First-principles data

Compound & Symmetry & System & Functional & Result & measured \\
\hline
alpha-GeTe & R3m & +2% biaxial strain in the (11-20) plane & DFT (PBEsol) & shear modulus (Hill average) 28.00 GPa; Young's modulus (Hill average) 66.80 GPa; energy relative to the unstrained cell 5.989 meV/atom; mean in-plane stress, positive in tension 1.722 GPa; Poisson's ratio (Hill average) 0.193 & unstrained GeTe (R3m): shear modulus 20 GPa (resonant ultrasound spectroscopy at room temperature), Young's modulus 50.9 GPa (resonant ultrasound spectroscopy at room temperature), Poisson's ratio 0.27 (resonant ultrasound spectroscopy at room temperature) \\
wurtzite CdS & P63mc & - & PET-OMAD-S (machine-learned potential) & shear modulus (Hill average) 16.60 GPa; Young's modulus (Hill average) 45.60 GPa; elastic constant C11 83.29 GPa; elastic constant C12 52.24 GPa; elastic constant C13 44.05 GPa; elastic constant C33 94.23 GPa & shear modulus 15 GPa (hexagonal, 293 K, polycrystal average from single-crystal data), Young's modulus 42 GPa (hexagonal, polycrystal, 293 K), C11 84.31 GPa (wurtzite, single crystal, 300 K, adiabatic), C12 58.1 GPa (wurtzite, 300 K), C13 51 GPa, C33 93.8 GPa (hexagonal, class 6mm) \\
Sc3TiN4 & Pm-3m & - & DFT (PBEsol) & shear modulus (Hill average) 183.3 GPa; Young's modulus (Hill average) 436.0 GPa; highest zone-centre vibration of the computed cell 569.2 cm⁻¹; energy of mixing from TiN and ScN in the Fm-3m structure 11.78 meV/atom; Poisson's ratio (Hill average) 0.189; longitudinal speed of sound in a polycrystal 10.13 km/s & - \\
CuRh$_{3}$ & Pm$\bar{3}$m & - & DFT (PBEsol) & shear modulus (Hill average) 107.7 GPa; Young's modulus (Hill average) 283.3 GPa; highest zone-centre vibration of the computed cell 235.1 cm⁻¹; energy of mixing from Rh and Cu in the Fm-3m structure 116.0 meV/atom; Poisson's ratio (Hill average) 0.315; longitudinal speed of sound in a polycrystal 5.816 km/s & - \\
AgAlS2 & P3m1 & +0.75% uniaxial strain along [0001] & DFT (PBEsol) & shear modulus (Hill average) 36.63 GPa; Young's modulus (Hill average) 96.24 GPa; elastic constant C11 135.6 GPa; elastic constant C12 50.84 GPa; elastic constant C13 54.97 GPa & - \\
chalcopyrite GaAlAs$_{2}$ & I$\bar{4}$2d & - & DFT (PBEsol) & shear modulus (Hill average) 41.14 GPa; Young's modulus (Hill average) 103.5 GPa; elastic constant C11 108.9 GPa; elastic constant C12 52.32 GPa; elastic constant C13 52.22 GPa & - \\
AlIn$_{3}$Sb$_{4}$ & P$\bar{4}$3m & - & PET-OMAD-S (machine-learned potential) & shear modulus (Hill average) 21.80 GPa; Young's modulus (Hill average) 55.73 GPa; highest zone-centre vibration of the computed cell 285.2 cm⁻¹; energy of mixing from AlSb and InSb in the F-43m structure 6.229 meV/atom; Poisson's ratio (Hill average) 0.278; Vickers hardness (empirical estimate) 3.291 GPa & - \\
L12-ordered AgAu$_{3}$ & - & - & PET-OMAD-S (machine-learned potential) & shear modulus (Hill average) 28.39 GPa; Young's modulus (Hill average) 79.97 GPa; highest zone-centre vibration of the computed cell 152.8 cm⁻¹; energy of mixing from Au and Ag in the Fm-3m structure -42.84 meV/atom; Poisson's ratio (Hill average) 0.408; longitudinal speed of sound in a polycrystal 3.261 km/s & - \\